Simulation summary

LiSc2O3 (space group Cmmm) was studied in phonons alone in r²SCAN, at 300 K, where its electronic mean free path ℓ at room temperature calculated with r²SCAN equals 7.7 nm.
Within r2SCAN, Pd4Ge (space group P-1, triclinic) is found to have a ρ_calc of 11.08 g/cm^3, an energy relative to competing phases of 25 meV/atom, an atomization energy per atom of 4.39 eV atom⁻¹ and a D(E_F) of 0.47 per eV per atom.
Within r2SCAN, Ag2GeS3 (space group Cc) is found to have an enthalpy of formation of -0.30 eV atom⁻¹. Experimentally, Ag2GeS3 (Cmc21) has a formation enthalpy of -0.342 eV/atom (298 K, EMF).
ScBi2S4Br (space group Pnma, orthorhombic) was studied in HSE06, where its calculated E_gap equals 2.35 eV.
Within r2SCAN, the FeSb2O6(110) surface (space group P42/mnm, tetragonal) is found to have a surface formation energy of 0.79 J m⁻².
Within HSE06, Zn3MgSe4 (space group I-42m, tetragonal) is found to have a κ_ph(300 K) along a from HSE06 Boltzmann transport calculations of 12.92 W/m·K, a lattice thermal conductivity κ_b at room temperature from HSE06 BTE calculations of 12.92 W/m·K, a phonon thermal conductivity along c at room temperature from Boltzmann transport calculations with the HSE06 hybrid functional of 12.95 W/m·K, a cutoff MFP giving half of the total lattice thermal conductivity at room temperature by the BTE with the HSE06 hybrid functional of 145.7 nm, a Tr(κ_L)/3 of the isotope-pure crystal at room temperature from the phonon Boltzmann equation with HSE06 of 13.51 W/m·K and a relative weight of the four-phonon channel in the scattering of phonons that carry heat, from HSE06-based Boltzmann transport at room temperature of 14.0 %.
Within derived from displacements and Berry phases for the dielectric response (r²SCAN+rVV10), MnCa4Se5 (space group I-4, tetragonal) is found to have a mean infrared-active phonon frequency of 211 cm^-1.
tetragonal VPbO3 was studied in r²SCAN+U, where its MFP above which phonons contribute half of κ_L at room temperature from the Boltzmann transport equation with r²SCAN+U equals 83.8 nm and its four-phonon contribution to the total scattering rate of heat-carrying phonons at room temperature (BTE, r2SCAN+U) equals 9.1 %.
Within r²SCAN+rVV10, the AlTi3C2 MAX phase(10-10) surface is found to have a work function φ of 3.99 eV.
alpha-AgMgSb was studied in HSE06, where its calculated E_gap equals 0.30 eV. As measured, AgMgSb (I-4c2) has a band gap of 0.16 eV (estimate from experiment).
PtNa2C2 (space group P-3m1, trigonal) was studied in HSE06, where its calculated E_gap equals 0.91 eV.
Zr2HfC3 (space group Immm, orthorhombic) was studied in r2SCAN, where its atomic volume equals 12.9 A^3/atom.
Within linear response in r²SCAN, Al5GaTi4 (space group P4/m, tetragonal) is found to have an electron-phonon coupling parameter λ_el-ph of 0.28.
The (1-10) surface of Ga2AlAsSe3 (space group P1) was studied in r2SCAN (remark: may be polar), where its surface formation energy equals 0.59 J m⁻².
foordite Nb2SnO6 was studied in HSE06, where its calculated E_gap equals 2.50 eV. When it is measured, the band gap is 2.4 eV.
GaKTe2 (space group I-42d, tetragonal) was studied in r²SCAN+rVV10, where its magnetic moment per atom equals 0.00 μ_B/atom.
Within r²SCAN, with independent particles, Zn3CdSc4 (space group P4/mmm, tetragonal) is found to have an imaginary part of the film's refractive index at 193 nm of 2.74 and a real part of the film's complex refractive index at 193 nm of 1.08.
LiGaSe2 (space group Pna21) was studied in strained cells' levels (r²SCAN, without spin-orbit coupling), where its DP constant for holes equals 1.9 eV.
Within r2SCAN, Tl3BS3 (space group P21/m, monoclinic) is found to have a ρ_calc of 6.57 g/cm^3, an energy relative to competing phases of -17 meV/atom and an atomization energy per atom of 3.56 eV atom⁻¹.
Within r²SCAN+U, GaCuO3 (space group C2/m, monoclinic) is found to have a magnetic moment per atom of 0.00 μ_B/atom.
Within r2SCAN, Ba3BiO (space group Pm-3m) is found to have a modulus of rigidity of 23 GPa and an E-modulus of 58 GPa.
Within r²SCAN+rVV10, Ga2Bi2Se5 (space group P-3m1, trigonal) is found to have an atomic volume of 25.1 A^3/atom.
Within Boltzmann equation in r²SCAN, ZnBeGe2As4 (space group I-4, tetragonal) is found to have a fraction of the phonon thermal conductivity carried by interband tunneling at room temperature (r2SCAN BTE) of 0.20 %, a highest-to-lowest directional ratio of lattice thermal conductivity κ_l at room temperature obtained by solving the BTE with r2SCAN force constants of 1.14, a lowest directional κ_L at room temperature (r2SCAN, phonon BTE) of 25.29 W/m·K, a mean fractional phonon linewidth at room temperature from r²SCAN Boltzmann transport calculations of 0.41 %, a mean κ_lat at room temperature obtained by solving the phonon Boltzmann equation with r2SCAN force constants of 27.67 W/m·K and a mean phonon thermal conductivity κ_ph at room temperature and 20 nm grain size calculated with the r2SCAN functional of 4.09 W/m·K.
Within r2SCAN, Lu2Cu2In (space group P4/mbm) is found to have a calculated E_gap of 0.00 eV.